Calculated properties

[OFR2] Ti4Cr [I4/m]: density of states within about 0.2 eV of the Fermi level = 1.361 states/eV per atom
[GGA-PBEsol] LaPbO2Cl [I4mm]: bulk modulus = 37 GPa
[LAK] Ba2PbSiSe6 [C2]: volume = 33 Å³ per atom
[LDA+SOC] tetragonal silver cadmium iodide [I-42m]: volume = 34 Å³ per atom
[SevenNet-l3i5 (machine-learned potential)] CaNi3Al2 [P6/mmm], at 4 GPa: volume = 15 Å³ per atom
[GGA-PBEsol] Cd2HgBe2Se5 [R3m]: volume = 23 Å³ per atom
[DSH] magnesium metastannate (MgSnO3) [P21/m]: calculated band gap = 5.9 eV; vs observed: MgSnO3 (phase not stated): optical gap = 3.38 eV (film, direct allowed, spray-deposited from 1:1 Mg:Sn solution, annealed at 500 C, Tauc plot)
[r2SCAN meta-GGA] TiGeO4 [Cmmm]: longest distance from O to its first shell of neighbours = 1.990 Å
[SG4] MnGaSi [I4/mmm]: density of states within about 0.2 eV of the Fermi level = 0.665 states/eV per atom
[WC] NaLiCuPS4 [I-4]: calculated smallest direct gap = 2.120 eV
[GGA-PBEsol] NaAg3ZrS4 [P-43m]: bulk modulus = 40 GPa
[r2SCAN meta-GGA] Nb3TaMo4 [P4/mmm] (remark: without LO-TO splitting): highest zone-center phonon = 259 cm⁻¹
[r2SCAN meta-GGA] MgSe2 [R-3m]: volume = 25 Å³ per atom
[SCAN+rVV10] TaMo3Se7Te [P3m1], at 4.5 GPa: density of states within about 0.4 eV of the Fermi level = 0.228 states/eV per atom
[GFN1-xTB (tight binding)] In4NPAs2 [R3m], -1% uniaxial strain along [1-100]: energy relative to the unstrained cell = 0.425 meV/atom, uniaxial stress, positive in tension = -0.492 GPa
[HSE06 hybrid DFT] WPt3 [Pm-3m]: lowest optical phonon at the zone centre (negative if imaginary) = 96.55 cm⁻¹
[TM] TiAl3-type TaPd3, +1.5% biaxial strain in the (001) plane: density of states within about 0.2 eV of the Fermi level = 0.370 states/eV per atom, mean Fermi velocity = 5.179 10⁵ m/s, energy relative to the unstrained cell = 6.801 meV/atom, mean in-plane stress, positive in tension = 4.660 GPa
[DD-RSH-CAM] niobium oxyphosphate (NbPO5) [P4/nmm], +1.6% biaxial strain in the (100) plane: calculated smallest direct gap = 7.054 eV
[PET-OMAD-S (machine-learned potential)] BaLaRh2Ge2 [P4mm]: formation energy = -0.8 eV per atom
[GGA-PBEsol] HfNb2Mo3 [Cmmm], on the lattice of TaNb2Mo3: electron-phonon coupling constant λ = 0.713, electrons' mean free path at 300 K = 6.940 nm
[r²SCAN+D3(BJ)] Al3Sn [Pm-3m]: density of states within about 0.2 eV of the Fermi level = 0.395 states/eV per atom, Drude plasma energy (mean over directions) = 11.86 eV, resistivity times mean free path, ρλ (mean over directions) = 5.654 10⁻¹⁶ Ω m²
[PET-OMAD-S (machine-learned potential)] InGa3AlN5 [R3m]: volume = 12 Å³ per atom
[rVV10] Sc4S3 [R-3m]: density of states within about 0.2 eV of the Fermi level = 0.622 states/eV per atom
[GGA-PBEsol] Ir2RhZn [I-4m2]: resistivity times mean free path, ρλ (mean over directions) = 10.54 10⁻¹⁶ Ω m², resistivity times mean free path, ρλ (in the basal plane) = 9.632 10⁻¹⁶ Ω m², resistivity times mean free path, ρλ (along c) = 12.98 10⁻¹⁶ Ω m², Poisson's ratio (Hill average) = 0.306, longitudinal speed of sound in a polycrystal = 5.229 km/s, transverse speed of sound in a polycrystal = 2.766 km/s
[LAK] Sn3CSi6 [Cm] (remark: doubtful: it includes the strain energy of another functional's geometry): energy of mixing from Sn2Si3 and C2Si3 in the Cm structure = -21.44 meV/atom
[PET-OMat-S (machine-learned potential)] Ga5N2P2Sb [R3m]: formation energy = -0.1 eV per atom
[GGA-PBEsol] CaAuSb [P63mc]: volume = 24 Å³ per atom; vs observed: CaAuSb (P63/mmc): volume = 23.85 Å³/atom (diffraction)
[GGA-PBEsol] Au3AgNi2 [P4/mmm]: calculated band gap = 0.0 eV
[GGA-PBEsol] TiSb2Rh9 [P-3m1]: formation energy = -0.4 eV per atom
[optB88-vdW] IrAgCuGa [F-43m], on the lattice of IrPdCuGa: calculated band gap = 0.0 eV
[r²SCAN+rVV10] ZrHf2SSe5 [P3m1], -1% uniaxial strain along [11-20]: lattice constant a = 3.742 Å, lattice constant c = 18.47 Å, density = 6.528 g/cm³, mean distance to the nearest neighbour = 2.642 Å, shortest distance from Se to its first shell of neighbours = 2.661 Å, longest distance from Se to its first shell of neighbours = 2.702 Å
[MACE-MPA-0 (machine-learned potential)] Ti3Cu4Sn2 [P-62m]: shear modulus (Hill average) = 43.68 GPa, Young's modulus (Hill average) = 116.3 GPa, elastic constant C11 = 161.7 GPa, elastic constant C12 = 84.88 GPa, elastic constant C13 = 94.95 GPa, elastic constant C33 = 161.2 GPa